{"formula": "kotulskite (palladium monotelluride)", "case": "uniaxially strained by -1.5% along [0001]", "xc": "r2SCAN", "remark": "without LO-TO splitting", "top zone-centre optical mode [1/cm]": 181}
{"formula": "RuTe₅", "sg": "Cmmm", "case": "at 1.5 GPa", "xc": "r2SCAN+rVV10", "average volume per atom [Å3/atom]": 27.2}
{"formula": "zinc blende cadmium sulfide", "sg": "F4̄3m", "case": "+2% strain along [001], no Poisson relaxation", "xc": "HSE06", "calculated electronic band gap [eV]": 1.83, "experiment": "unstrained CdS (sphalerite, F-43m): band gap 2.4 eV"}
{"formula": "LaCoIrGe2", "sg": "I-4m2", "xc": "vdW-DF2", "min. optical phonon freq. at Γ (imag. as negative) [1/cm]": 79.16}
{"formula": "InAl₂N₃", "sg": "P3m1", "case": "uniaxially strained by +1% along [0001]", "xc": "PBEsol", "calculated electronic band gap [eV]": 1.05}
{"formula": "NiBi₂", "sg": "C2/m", "case": "+2.4% strain along [001], no Poisson relaxation", "xc": "PBEsol", "remark": "without LO-TO splitting", "top zone-centre optical mode [1/cm]": 215}
{"formula": "Fr₂AgGaF₆", "sg": "Fm3̄m", "xc": "r2SCAN+D3(BJ)-ATM", "min. optical phonon freq. at Γ (imag. as negative) [1/cm]": 63.07, "average high-frequency dielectric constant": 2.655, "zero-frequency electronic refractive index (directional average)": 1.630, "birefringence n_∥ − n_⊥ relative to the optic axis": 0.000}
{"formula": "LuZr₃In₂", "sg": "P3̄m1", "xc": "r2SCAN-L", "density of states within about 0.2 eV of the Fermi energy [states/eV per atom]": 0.971}
{"formula": "Au₃Cu", "sg": "I4/mmm", "case": "-1.2% equibiaxial strain in (100)", "xc": "PBEsol", "density of states within about 0.2 eV of the Fermi energy [states/eV per atom]": 0.284, "average electron speed at the Fermi level [10⁵ m/s]": 11.00, "strain energy [meV/atom]": 0.542, "avg. in-plane stress (+ = tension) [GPa]": -0.819}
{"formula": "tetragonal lanthanum vanadate", "case": "at 4.5 GPa", "xc": "TPSS", "calculated electronic band gap [eV]": 3.04, "experiment": "LaVO4 (monoclinic monazite, P21/c) at ambient pressure: band gap 3.5 eV (powder)"}
{"formula": "B₂NP", "sg": "P4̄m2", "case": "at 8 GPa", "xc": "r2SCAN", "average volume per atom [Å3/atom]": 8.4}
{"formula": "BeCd2ZnS4", "sg": "R3m", "case": "+1.2% uniaxial strain along [11-20]", "xc": "r2SCAN", "min. optical phonon freq. at Γ (imag. as negative) [1/cm]": 32.13, "average high-frequency dielectric constant": 5.379, "zero-frequency electronic refractive index (directional average)": 2.319}
{"formula": "L12-ordered CoPd₃", "xc": "r2SCAN+rVV10", "average volume per atom [Å3/atom]": 14.0}
{"formula": "BaRhInSn", "sg": "R3m", "xc": "PBEsol", "elastic stiffness coefficient c13 [GPa]": 38.81, "elastic stiffness coefficient c33 [GPa]": 62.30, "elastic stiffness coefficient c44 [GPa]": 24.68, "free-carrier plasma energy averaged over all directions [eV]": 3.927, "Drude ħω_p (ab-plane component) [eV]": 4.264, "bare c-axis plasma frequency ω_p,c [eV]": 3.146}
{"formula": "SnGe", "sg": "P-3m1", "case": "at 1 GPa", "xc": "vdW-DF3-opt1", "density of states within about 0.2 eV of the Fermi energy [states/eV per atom]": 0.233, "average electron speed at the Fermi level [10⁵ m/s]": 4.529}
{"formula": "Mo₂Co₃Cu", "sg": "R3̄m", "xc": "AM05", "remark": "doubtful: it includes the strain energy of another functional's geometry", "ΔE_f [eV/atom]": 0.10}